Calculated properties

PET-OMAD-S+D3(BJ) (machine-learned potential) run on trigonal H2 Mg4 O5 in P-3m1, trigonal finished: cell volume per atom = 8.3 Å³/atom
DFT (PBE) run on rhombohedral Ge1 Mg1 O6 Si1 Zn1 in R3, rhombohedral finished: cell volume per atom = 9.7 Å³/atom
DFT (PBEsol) run on orthorhombic Ge1 Pd1 Pt1 Si1 in Pmn21, orthorhombic finished: cell volume per atom = 15.4 Å³/atom
SevenNet-l3i5 (machine-learned potential) run on orthorhombic Pd3 Pt2 in Immm, orthorhombic finished: cell volume per atom = 15.5 Å³/atom
DFT (PBE) run on cubic F3 Y1 in Pm-3m, cubic finished: cell volume per atom = 21.0 Å³/atom; vs experiment: F3 Y1 (Pnma): volume = 11.95 Å³/atom (diffraction)
Stillinger-Weber (force field) run on Hg2STe in P3m1 finished: cell volume per atom = 29.0 Å³/atom
DFT (PBE) run on AlB2-type ZrB2 finished: cell volume per atom = 10.3 Å³/atom; vs experiment: volume = 10.18 Å³/atom (diffraction)
DFT (PBEsol) run on rhombohedral In1 O3 Sc1 in R-3, rhombohedral finished: cell volume per atom = 12.1 Å³/atom
DFT (PBE) run on monoclinic In2 O7 Si2 in C2/m, monoclinic finished: cell volume per atom = 12.4 Å³/atom; vs experiment: volume = 11.89 Å³/atom (300 K, diffraction)
DFT (PBEsol) run on low quartz (SiO2) finished: cell volume per atom = 12.8 Å³/atom; vs experiment: volume = 12.56 Å³/atom (diffraction)
DFT (PBEsol) run on cubic Al3 In1 P4 in P-43m, cubic finished: cell volume per atom = 21.6 Å³/atom
rSCAN run on Ni in Fm-3m finished: cell volume per atom = 10.5 Å³/atom; vs experiment: volume = 10.94 Å³/atom (293 K, diffraction)
DFT (PBEsol) run on LaScO3 in P63/mmc finished: cell volume per atom = 14.8 Å³/atom; vs experiment: LaScO3 (Pnma): volume = 13.31 Å³/atom (diffraction)
DFT (PBE) run on cubic Al1 Co1 Cr2 in F-43m, cubic (remark: doubtful) finished: cell volume per atom = 11.7 Å³/atom
DFT (PBE) run on monoclinic N2 O1 Si1 Ti1 in Cc, monoclinic finished: cell volume per atom = 14.4 Å³/atom
r2SCAN meta-GGA run on trigonal Cu1 Ni1 S2 in P3m1, trigonal finished: cell volume per atom = 15.6 Å³/atom
rigid-ion Morse (force field) run on rhombohedral O3 Sr1 Ti1 in R3m, rhombohedral (remark: doubtful) finished: cell volume per atom = 12.1 Å³/atom; vs experiment: O3 Sr1 Ti1 (Pm-3m): volume = 11.91 Å³/atom (diffraction)
PET-MAD-S 1.6 (machine-learned potential) run on orthorhombic Al1 Sb1 Zr2 in Pmn21, orthorhombic finished: cell volume per atom = 21.2 Å³/atom
PET-OMat-S+D3(BJ) (machine-learned potential) run on W3MoSe3S3Te2 in Pm finished: cell volume per atom = 20.3 Å³/atom
DFT (PBEsol) run on tetragonal P1 Sn1 in I4mm, tetragonal finished: cell volume per atom = 21.6 Å³/atom
GFN1-xTB (tight binding) run on orthorhombic Al4 P3 Sb1 in Pmm2, orthorhombic finished: cell volume per atom = 22.1 Å³/atom
DFT (PBE) run on zinc-blende GaSb in F-43m, cubic finished: cell volume per atom = 29.9 Å³/atom
DFT (PBE) run on orthorhombic Mo1 Ta1 W1 in Fmm2, orthorhombic finished: cell volume per atom = 16.6 Å³/atom
LDA+U run on SrPbHfTiO6 in Pmmm finished: cell volume per atom = 12.6 Å³/atom
DFT (PBEsol) run on monoclinic Al5 Cu1 Ni4 in C2/m, monoclinic finished: cell volume per atom = 12.8 Å³/atom
DFT (PBEsol) run on NaTh3 in Pm-3m finished: cell volume per atom = 30.3 Å³/atom
SevenNet-l3i5 (machine-learned potential) run on MgCd3O4 in Pm-3m finished: cell volume per atom = 12.9 Å³/atom
DFT (PBEsol) run on orthorhombic O13 Pb4 Sb2 Sn2 in Imm2, orthorhombic finished: cell volume per atom = 14.2 Å³/atom
DFT (PBE) run on Pt in Fm-3m finished: cell volume per atom = 15.6 Å³/atom; vs experiment: volume = 15.09 Å³/atom (diffraction)
PET-MAD-S 1.6 (machine-learned potential) run on cubic Cd1 Hg3 Te4 in P-43m, cubic finished: cell volume per atom = 35.5 Å³/atom
PET-OMAD-S (machine-learned potential) run on monoclinic Al3 As3 Ga2 Sb2 in Cm, monoclinic finished: cell volume per atom = 25.2 Å³/atom
DFT (PBEsol) run on trigonal Hg1 Mg1 S2 in P3m1, trigonal finished: cell volume per atom = 24.0 Å³/atom